C16H16CuN4O8 (P-1): calculated and measured properties

Volume: calculated: r²SCAN+rVV10 8.98 Å³/atom | measured: 9.43 Å³/atom (293 K, diffraction)